Calculated properties

Formula & Space group & Case & observed & Method & Calculated electronic band gap [eV] \\
\hline
orthorhombic VNbTa$_{2}$Ti$_{4}$Si$_{8}$ & No. 65 & - & - & DFT-PBE & 0.0 \\
WCu & Cmme & (010) surface, 8.2 Å film & - & DFT-PBE & 0.0 \\
tetragonal Li$_{3}$PSe$_{4}$ & No. 121 & - & - & hybrid DFT (HSE06) & 2.9 \\
trigonal NbZr$_{2}$C$_{2}$N & No. 164 & - & - & AM05 & 0.0 \\
trigonal Ga$_{3}$PAs$_{2}$ & No. 156 & (11$\bar{2}$0)-oriented surface, 7.9-Å-thick slab & - & PBE0@PBE & 2.4 \\
monoclinic ZnCu$_{2}$ & No. 12 & - & - & DFT (LDA) & 0.0 \\
IrCu & P4/mmm & (110) surface, 11.3 Å film & - & DFT-PBE & 0.0 \\
alpha-MoO$_{3}$ & No. 62 & - & band gap 3.0 eV (orthorhombic layered) & GLLB-SC & 3.3 \\